Simulation summary

crystal, space group, case, experimental value, functional, volume [Å³/atom]
K2VI5Br, I4mm, -, -, DFT-r2SCAN, 38.0
Co2Pd2Cu3, Imm2, -1% uniaxial deformation along [100], -, DFT-r2SCAN, 12.5
SrTiSb2, R-3m, -, -, DFT-r2SCAN, 28.4
K2SrBe2F8, R-3m, -, -, SevenNet-0+D3(BJ) (machine-learned potential), 13.4
In5AlAs4Sb2, P3m1, -, -, HISS, 28.9
Cs4Pb4I3Cl9, Pm, (100) in-plane biaxial strain of +3%, -, DFT-PBEsol, 36.8
Cd7STe6, R3m, -, -, PET-OMAD-S (machine-learned potential), 32.8
As2Se5 (arsenic pentaselenide), C2/m, -, -, rev-vdW-DF2, 25.2
SrBiO3, P21/c, -, volume = 15.38 Å³/atom (diffraction), DFT-HSE06, 15.4
La2YBiTe2, Imm2, +1.2% uniaxial deformation along [001], -, DFT-r2SCAN, 33.6
CsKNa2Mg4P4, I4mm, -, -, DFT-HSE06, 25.6
HgZn3S3Te, R3m, -, -, Stillinger-Weber (force field), 23.0